ordered Hf0.5Zr0.5O2 (Cmmm, no. 65)
functional: DFT (PBEsol)
remark: without LO-TO splitting
highest-frequency Γ mode without LO–TO splitting: 784 cm^-1

Ba2Tl2O5 (Ima2, no. 46), +2.4% equibiaxial strain in (001)
functional: r2SCAN meta-GGA
lowest optical-branch frequency at the BZ center (negative for an imaginary mode): -347.8 cm^-1

VNb2 (I4/mmm, no. 139)
functional: PET-OMat-S (machine-learned potential)
C11: 214.6 GPa
C12: 144.8 GPa
C13: 146.4 GPa
C33: 214.1 GPa
C44: -22.84 GPa

CsSnO6I (P312)
functional: LAK
calculated bandgap: 3.12 eV

YRhTe (F-43m, no. 216), -2.4% equibiaxial strain in (111)
functional: r2SCAN meta-GGA
cell parameter a: 6.452 Å
crystal density: 7.912 g/cc
average nearest-neighbor distance ⟨dNN⟩: 2.770 Å
shortest Te–neighbor distance in the first coordination shell: 2.768 Å
relative change in the (111) interplanar spacing: 2.334 %

alpha-LiIO3, +0.8% equibiaxial strain in (0001)
functional: DFT (PBEsol)
remark: without LO-TO splitting
highest-frequency Γ mode without LO–TO splitting: 776 cm^-1
lab value: unstrained LiIO3 (P63): highest zone-centre phonon 848 cm⁻¹ (single crystal, E1 polar mode, Raman)

BaCu3O4 (Cmmm, no. 65), +1% equibiaxial strain in (010)
functional: DFT (PBEsol)
remark: without LO-TO splitting
highest-frequency Γ mode without LO–TO splitting: 543 cm^-1

ZnSe
functional: DFT (PBEsol)
Voigt–Reuss–Hill shear modulus: 28.71 GPa
Hill Young's modulus EH: 75.19 GPa
energy relative to wurtzite: -4.60 meV/atom
VRH Poisson's ratio: 0.309
polycrystalline longitudinal elastic wave velocity vl: 4.401 km s⁻¹
lab value: shear modulus 29.1 GPa, Young's modulus 70 GPa, Poisson's ratio 0.28 (zinc blende), longitudinal speed of sound 4.27 km/s (298 K)